Computed values

Task: estimate the DFT-r2SCAN result for In3AsSb2 [F222].
Answer: energy of formation -0.02 eV per atom

Task: estimate the DFT-r2SCAN result for IrCo4Ni [C2] (remark: doubtful: it includes the strain energy of another functional's geometry).
Answer: energy of formation 0.00 eV per atom

Q: What does SevenNet-0 (machine-learned potential) give for TaNbCo4 [F-43m] (1 + 1 superlattice)?
A: The energy of formation is -0.22 eV per atom.

Task: estimate the DFT (LDA) result for ZrNbC [P3m1] (3 + 3 superlattice) (remark: doubtful: it includes the strain energy of another functional's geometry).
Answer: energy of formation -0.56 eV per atom

Q: What does DFT-r2SCAN give for Ti3Te [Cmcm]?
A: The energy of formation is -0.36 eV per atom.

Task: estimate the DFT-PBEsol result for KNaCd2Bi2 [P-3m1].
Answer: energy of formation -0.27 eV per atom

Task: estimate the r2SCAN+rVV10 result for WPtRhCo [Ama2] (1 + 1 superlattice) (remark: doubtful: it includes the strain energy of another functional's geometry).
Answer: energy of formation -0.17 eV per atom

Q: What does DFT-r2SCAN give for YCoBi2 [P4/nmm] (remark: doubtful: it includes the strain energy of another functional's geometry)?
A: The energy of formation is -0.38 eV per atom.

Q: What does DFT-PBEsol give for CsRb3Pt2Bi2Sb2 [Amm2] (1 + 1 superlattice)?
A: The energy of formation is -0.39 eV per atom.

Q: What does DFT-HSE06 give for Pd4TeS [P-6m2] (1 + 1 superlattice)?
A: The energy of formation is -0.26 eV per atom.

In experiments on Ti3Al (P63/mmc), the formation enthalpy is -96 kJ/mol.
Q: What does DFT-HSE06 give for Ti3Al [P63/mmc]?
A: The energy of formation is -0.30 eV per atom.

Q: What does DFT-r2SCAN give for HfCu3 [Pm-3m]?
A: The energy of formation is 0.12 eV per atom.